First-principles data

With r2SCAN+rVV10, we obtain for CuSiS2Se (C2/m, No. 12) (+1.2% biaxial strain in the (001) plane) an electronic DOS in a window of about ±0.2 eV centered on the Fermi energy of 0.616 states/eV per atom.

Calculations on Li3TaO4 (Pmn21, No. 31) (at 5 GPa) with r2SCAN yield a hole eff. mass (directional harmonic avg.) of 2.143 m_0.

Calculations on perovskite KZnF3 (Pm-3m) with GW (G0W0@PBE) yield a computed smallest valence-to-conduction band gap at the same k-point of 9.079 eV.

With r2SCAN, we obtain for WO3 (P-421m) (+1.5% biaxial strain in the (110) plane) a mean atomic volume of 14.2 Å³/atom. When unstrained WO3 (P21/c) is measured, the volume is 13.24 Å³/atom (diffraction).